compound	space group	system	measured	method	remark	result
cubic zinc telluride (ZnTe)	F-43m	biaxially strained by -1.5% in the (110) plane, cell otherwise fixed	-	bond-order (force field)	-	energy relative to the unstrained cell 5.386 meV/atom; mean in-plane stress, positive in tension -2.191 GPa
wurtzite aluminum nitride	P6_3mc	pressurized to 2 GPa	AlN (F-43m): highest zone-centre phonon = 646 cm⁻¹ (film, infrared spectroscopic ellipsometry)	MEAM (force field)	without LO-TO splitting	highest zone-center phonon 817 cm⁻¹
cubic In4 P3 Sb1	P-43m	-	-	MS2	-	hole mass (harmonic mean over directions) 0.091 m_e
tetragonal N2 Sc1 Zr1	P4/mmm	-	-	PET-OMAD-S (machine-learned potential)	-	bulk modulus 227 GPa